First-principles data

Task: estimate the DFT-r2SCAN result for Sr3LiSbO6 (R-3c, rhombohedral).
Answer: volume 14 Å³ per atom

Q: What does r2SCAN+U give for garnet-type Cr2Sr3Ge3O12?
A: The volume is 12 Å³ per atom.

Q: What does DFT-r2SCAN give for IrZnF6 (R-3, rhombohedral)?
A: The volume is 12 Å³ per atom.

Task: estimate the DFT-r2SCAN result for Ba4YSbO8 (Cmmm).
Answer: volume 17 Å³ per atom

Q: What does DFT-r2SCAN give for YbCuSb2 (P4/nmm)?
A: The volume is 23 Å³ per atom.

Task: estimate the r2SCAN+rVV10 result for Tl4SiS4 (Cc, monoclinic).
Answer: volume 27 Å³ per atom

Experiment gives KBiO2 (C2/c) a volume of 18.92 Å³/atom (diffraction).
Q: What does DFT-r2SCAN give for KBiO2 (C2/c)?
A: The volume is 19 Å³ per atom.

Q: What does DFT-r2SCAN give for HfSnO4 (Cmmm)?
A: The volume is 12 Å³ per atom.

In experiments on SnNiU (F-43m), the volume is 21.68 Å³/atom (diffraction).
Q: What does DFT-r2SCAN give for half-Heusler SnNiU?
A: The volume is 22 Å³ per atom.

Task: estimate the DFT-r2SCAN result for BiBaO2Cl (Cmcm, orthorhombic).
Answer: volume 22 Å³ per atom

Experimentally, RhCuCa3O6 (C2/c) has a volume of 12.17 Å³/atom (diffraction).
Q: What does DFT-r2SCAN give for RhCuCa3O6 (C2/c, monoclinic)?
A: The volume is 12 Å³ per atom.

Experimentally, TiO2 (P42/mnm) has a volume of 10.39 Å³/atom (300 K, diffraction).
Task: estimate the DFT-r2SCAN result for alpha-PbO2-type TiO2.
Answer: volume 10 Å³ per atom

Q: What does DFT-r2SCAN give for HfCa2O4 (Pbca, orthorhombic)?
A: The volume is 14 Å³ per atom.

Q: What does r2SCAN+rVV10 give for Te2Se (R3m)?
A: The volume is 31 Å³ per atom.

Task: estimate the DFT-r2SCAN result for AlGaCu2O4 (P-3m1, trigonal).
Answer: volume 10 Å³ per atom

Task: estimate the r2SCAN+U result for V2Sc4O9 (P-3c1, trigonal).
Answer: volume 11 Å³ per atom

In experiments on Mg3As2 (Ia-3), the volume is 23.43 Å³/atom (diffraction).
Q: What does DFT-r2SCAN give for Mg3As2 (Ia-3)?
A: The volume is 24 Å³ per atom.

Task: estimate the r2SCAN+rVV10 result for GaCuTe2 (R3m, rhombohedral).
Answer: volume 27 Å³ per atom

Task: estimate the r2SCAN+U result for CoK2F4 (C2/m, monoclinic).
Answer: volume 15 Å³ per atom

Q: What does DFT-r2SCAN give for Pt3Sr2O8 (R-3m, rhombohedral)?
A: The volume is 14 Å³ per atom.

Q: What does r2SCAN+rVV10 give for Cu2SO4 (Fddd, orthorhombic)?
A: The volume is 12 Å³ per atom.

Q: What does DFT-r2SCAN give for ReLa2O5 (I4/m, tetragonal)?
A: The volume is 15 Å³ per atom.

Q: What does r2SCAN+rVV10 give for MgCa4Se5 (R-3m, rhombohedral)?
A: The volume is 25 Å³ per atom.

Q: What does DFT-r2SCAN give for NiSi2P3 (Imm2, orthorhombic)?
A: The volume is 17 Å³ per atom.